Task: estimate the HSE06 hybrid DFT result for Y2RuCo in P4/mmm.
Answer: N(E) within ~0.4 eV of E_F 0.410 states/eV per atom

Q: What does rev-vdW-DF2 give for Pt3Al in I4/mcm?
A: The N(E) within ~0.4 eV of E_F is 0.503 states/eV per atom.

Task: estimate the DFT-LDA result for TiMo3S5Se3 in Cm.
Answer: N(E) within ~0.4 eV of E_F 0.335 states/eV per atom

Task: estimate the r2SCAN+SOC result for the point defect Vac_Zn[0] in Sr2RhZn in R3m (28-atom cell).
Answer: N(E) within ~0.4 eV of E_F 0.566 states/eV per atom

Q: What does DFT (PBEsol) give for the point defect Vac_W[0] in W3Ge in Pm-3n (32-atom cell)?
A: The N(E) within ~0.4 eV of E_F is 0.464 states/eV per atom.

Task: estimate the optB86b-vdW result for Fe3Ge in Pm-3m.
Answer: N(E) within ~0.4 eV of E_F 0.941 states/eV per atom, spin polarization near E_F -55.65 % and maximum spin magnetic moment on a single atom 2.104 μ_B
As measured, it has an ordered moment of 2.2 μB (for Fe, by magnetisation measurements).

Task: estimate the DFT (PBEsol) result for NaSi5Ge in Cmc21.
Answer: N(E) within ~0.4 eV of E_F 0.241 states/eV per atom, maximum zone-centre vibrational frequency of the computational cell 450.2 cm⁻¹ and excess enthalpy over a mechanical mixture of Cmcm NaSi6 and Cmcm NaGe6 7.898 meV atom⁻¹

Q: What does r2SCAN meta-GGA give for P substituting for C (next to 4 Hf and 2 Zr) in HfZr2C3 in I4/mmm (1 in 15)?
A: The N(E) within ~0.4 eV of E_F is 0.146 states/eV per atom.

Q: What does r2SCAN meta-GGA give for Ca3LaInSnGe4 in Pm?
A: The N(E) within ~0.4 eV of E_F is 0.346 states/eV per atom and the excess enthalpy over a mechanical mixture of P4/m La4InSnGe4 and P4/m Ca4InSnGe4 is -8.914 meV atom⁻¹.

Task: estimate the vdW-DF3-opt1 result for BaPd2SnSb in P-1.
Answer: N(E) within ~0.4 eV of E_F 0.520 states/eV per atom

Task: estimate the HSE06 hybrid DFT result for the point defect O_N in TiTaN in P3m1 (1 in 9).
Answer: N(E) within ~0.4 eV of E_F 0.259 states/eV per atom

Q: What does r2SCAN meta-GGA give for C substituting for N (next to 3 Hf, 1 Sc and 2 Zr) in ScHf2ZrN4 in P2/m (1 in 16)?
A: The N(E) within ~0.4 eV of E_F is 0.269 states/eV per atom.

Q: What does DFT (PBEsol) give for the point defect Al_Sn in Au7AgSn2Sb2 in C2/m (1 in 8)?
A: The N(E) within ~0.4 eV of E_F is 0.376 states/eV per atom.

Task: estimate the r2SCAN+SOC result for ZrWTi3C5 in R3m.
Answer: N(E) within ~0.4 eV of E_F 0.245 states/eV per atom

Q: What does optPBE-vdW give for PtAu3 in Pmm2?
A: The N(E) within ~0.4 eV of E_F is 0.463 states/eV per atom.

Q: What does HSE12s give for the point defect Vac_Se[0] (site 2 of 5) in Hf4TaSe10 in P-3m1 (45-atom cell)?
A: The N(E) within ~0.4 eV of E_F is 0.291 states/eV per atom.

Task: estimate the r2SCAN meta-GGA result for AgIn6Au5Sn3 in P1.
Answer: N(E) within ~0.4 eV of E_F 0.334 states/eV per atom

Task: estimate the HSE12s result for the point defect Al_Ge[0] (site 2 of 5) in Zr4AlGe7 in C2 (48-atom cell).
Answer: N(E) within ~0.4 eV of E_F 0.194 states/eV per atom

Q: What does HISS give for Ta5AlSi2 in Fmmm?
A: The N(E) within ~0.4 eV of E_F is 0.188 states/eV per atom.

Q: What does MS-PBEl give for Au5AgGa2 in I4/mcm?
A: The N(E) within ~0.4 eV of E_F is 0.251 states/eV per atom.

Task: estimate the r2SCAN meta-GGA result for the point defect O_F in BaRhF6 in R-3m (16.7% O).
Answer: N(E) within ~0.4 eV of E_F 0.011 states/eV per atom, total spin magnetic moment of the cell 2 μ_B and maximum spin magnetic moment on a single atom 0.796 μ_B

Q: What does r2SCAN+SOC give for the point defect Si_Rh[0] in SrRh2SiAs in I4mm (25-atom cell)?
A: The N(E) within ~0.4 eV of E_F is 0.433 states/eV per atom.

Task: estimate the DFT (PBEsol) result for MgYAl4 in P-3m1.
Answer: N(E) within ~0.4 eV of E_F 0.461 states/eV per atom

Task: estimate the r2SCAN meta-GGA result for the point defect W_Nb (6-fold site) in Nb2V2C3 in R3m (1 in 8).
Answer: N(E) within ~0.4 eV of E_F 0.517 states/eV per atom